Q: What does PBEsol give for TiCu (P-6m2)?
A: The volume per atom is 14 Å³ per atom.
Experiment gives TiCu (P4/mmm) a volume of 14.08 Å³/atom (diffraction).

Q: What does PBE+D3(BJ) give for GaAlAs2 (Cm) (P1 order) (remark: doubtful: it includes the strain energy of another functional's geometry)?
A: The heat of formation is -0.3 eV/atom.

Q: What does LDA give for Na3LiS4 (P-3m1) (-2.4% biaxial strain in the (0001) plane)?
A: The electron effective mass is 0.49 m0.

Q: What does PBE+U give for MgTi2CrO6 (P1)?
A: The maximum spin magnetic moment on a single atom is 3.650 Bohr magnetons.

Task: estimate the PET-OMAD-S (machine-learned potential) result for D019 V3Sn (P63/mmc).
Answer: volume per atom 15 Å³ per atom
When it is measured, the volume is 15.99 Å³/atom (diffraction).

Q: What does SevenNet-l3i5 (machine-learned potential) give for Ru2BSb (P21)?
A: The heat of formation is 0.0 eV/atom.

Q: What does LDA give for HfSi7C8 (P3m1)?
A: The heat of formation is -0.2 eV/atom.

Task: estimate the PBE+U result for NiHfF6 (Fm-3m).
Answer: volume per atom 17 Å³ per atom

Q: What does RPBE give for BaTaNb2O6 (Cm)?
A: The average DOS within approximately ±0.2 eV of the Fermi level is 0.310 states/eV per atom.

Task: estimate the PBE0@PBE result for SrGeS2 (Pmc21).
Answer: calculated direct gap Eg,dir 1.901 eV

Task: estimate the PET-MAD-S 1.6 (machine-learned potential) result for WMoO6 (P4/mmm).
Answer: G_Hill 114.7 GPa, E_Hill 292.0 GPa, elastic stiffness constant C11 363.1 GPa, elastic stiffness constant C12 236.9 GPa, elastic stiffness constant C13 44.91 GPa and elastic stiffness constant C33 552.2 GPa

Task: estimate the SevenNet-l3i5 (machine-learned potential) result for ScTaO4 (I-4m2).
Answer: volume per atom 14 Å³ per atom